{"compound": "BaNb2V2O11", "space_group": "R-3m", "method": "r2SCAN meta-GGA", "hole polaron level above the VBM [eV]": 1.75, "self-trapping energy of the hole polaron [eV]": 0.76, "energy level above the VBM of a hole self-trapped on O [eV]": 1.75}
{"compound": "potassium tetratitanate (K2Ti4O9)", "space_group": "C2/m", "method": "r2SCAN+rVV10", "calculated electronic band gap [eV]": 3.58, "observed": "band gap = 3.54 eV (optical absorption edge)"}
{"compound": "Y7HgMn8Te8O48", "space_group": "P1", "method": "r2SCAN+U", "bulk modulus B [GPa]": 147}
{"compound": "Sc2InSe", "space_group": "P6_3/mmc", "method": "r2SCAN meta-GGA", "mean atomic volume [Å^3/atom]": 22.5}
{"compound": "Ba2Pd3", "space_group": "Cmce", "system": "(021) surface plane", "method": "r2SCAN meta-GGA", "surface formation energy [J/m^2]": 0.67}
{"compound": "Cu3VSe4", "space_group": "P-43m", "method": "r2SCAN meta-GGA", "density [g/cm3]": 5.32, "energy relative to competing phases [meV atom⁻¹]": -124, "E_coh [eV atom⁻¹]": 3.88}
{"compound": "Y3AlO6", "space_group": "Cmc21", "system": "(110) surface, against: Si", "method": "r2SCAN meta-GGA", "ionization energy (IE) calculated with a semilocal XC functional [eV]": 5.47, "depth of the conduction band minimum below the vacuum level in semilocal DFT [eV]": 0.36}
{"compound": "Hf2Zr2Al3", "space_group": "P6/mmm", "method": "r2SCAN meta-GGA", "total magnetic moment per atom [μB/atom]": 0.00}
{"compound": "Y2OBr2", "space_group": "C2/m", "method": "r2SCAN+rVV10", "mean atomic volume [Å^3/atom]": 25.4}
{"compound": "Y4As3", "space_group": "R-3m", "method": "r2SCAN+D4", "bulk modulus B [GPa]": 66}
{"compound": "InSbO3", "space_group": "Pna2_1", "system": "(001) surface plane", "method": "r2SCAN meta-GGA", "surface formation energy [J/m^2]": 0.74}
{"compound": "KPd2", "space_group": "Fd-3m", "method": "r2SCAN meta-GGA", "mean atomic volume [Å^3/atom]": 19.9}
{"compound": "Pd5HgSb", "space_group": "P4/mmm", "system": "(112) surface plane", "method": "r2SCAN meta-GGA", "surface formation energy [J/m^2]": 1.13}
{"compound": "La4Te3S", "space_group": "R-3m", "method": "r2SCAN meta-GGA", "mean atomic volume [Å^3/atom]": 31.9}
{"compound": "Zr15AlSi16", "space_group": "C2", "method": "r2SCAN meta-GGA", "density [g/cm3]": 5.46, "energy relative to competing phases [meV atom⁻¹]": 47, "E_coh [eV atom⁻¹]": 5.98, "DOS(EF) [per eV per atom]": 0.25}
{"compound": "MgInI3", "space_group": "Cmcm", "system": "neutral vacancy on the iodine sublattice (V_I)", "method": "r2SCAN+rVV10", "change in net spin moment caused by a single vacancy [μ_B]": 1}
{"compound": "CaAlBi", "space_group": "P4/nmm", "method": "r2SCAN+rVV10", "calculated electronic band gap [eV]": 0.00}
{"compound": "cubic BaSnO3", "space_group": "Pm-3m", "method": "RPA on RPBE's orbitals, for r2SCAN's lowest face", "surface energy γ (RPA) [J/m^2]": 1.34}
{"compound": "γ-trititanium pentoxide", "system": "(10-1) surface plane", "method": "r2SCAN+rVV10", "surface formation energy [J/m^2]": 1.33}
{"compound": "CsCl-type iron rhodium", "system": "(211) surface plane", "method": "r2SCAN meta-GGA", "WF [eV]": 4.30}
{"compound": "TaNb6Al", "space_group": "Cmmm", "method": "r2SCAN meta-GGA", "formation energy from the elements [eV atom⁻¹]": -0.09}
{"compound": "β-magnesium molybdate", "space_group": "C2/m", "system": "vacancy on the magnesium sublattice (V_Mg)", "method": "the study of a defect (r2SCAN, against HSE06's band edges, with one trapped carrier's self-interaction removed)", "defect formation energy (DFE) with EF at the center of the band gap, under defect-favoring growth conditions [eV]": 2.33}
{"compound": "barium zinc oxysulfide (BaZnOS)", "space_group": "Cmcm", "method": "r2SCAN meta-GGA", "shear modulus G [GPa]": 39, "Young's modulus E [GPa]": 99}
{"compound": "HoTcAl", "space_group": "Imma", "method": "DFT (PBEsol)", "mean E_vac for a set of vacancies [eV]": 2.31}
{"compound": "InMo3S3", "space_group": "P6_3/m", "system": "(10-10) surface plane", "method": "r2SCAN meta-GGA", "WF [eV]": 4.11}
{"compound": "Sr2Zn2As3", "space_group": "C2/m", "system": "(10-1) surface plane", "method": "r2SCAN meta-GGA", "surface formation energy [J/m^2]": 0.61}
{"compound": "In2Ta2NbS6", "space_group": "R32", "method": "r2SCAN+rVV10", "bulk modulus B [GPa]": 39}
{"compound": "Mg3Sc4O9", "space_group": "R3", "method": "HSE06 hybrid DFT", "calculated electronic band gap [eV]": 5.94}
{"compound": "K8Ag8Bi7GaCl40", "space_group": "P-1", "system": "no spin", "method": "HSEsol", "calculated electronic band gap [eV]": 3.62}
{"compound": "ScRh4Si2", "space_group": "Pnma", "system": "(110) surface plane", "method": "r2SCAN meta-GGA", "WF [eV]": 4.23}
{"compound": "LiBa4B3N6", "space_group": "Im-3m", "method": "r2SCAN meta-GGA", "density [g/cm3]": 4.61, "energy relative to competing phases [meV atom⁻¹]": 20, "E_coh [eV atom⁻¹]": 5.25, "observed": "density = 4.564 g/cm³ (cubic, X-ray density)"}
{"compound": "CuGa3As2Te2", "space_group": "P-4m2", "system": "(001) surface plane", "method": "r2SCAN+rVV10", "surface formation energy [J/m^2]": 0.56}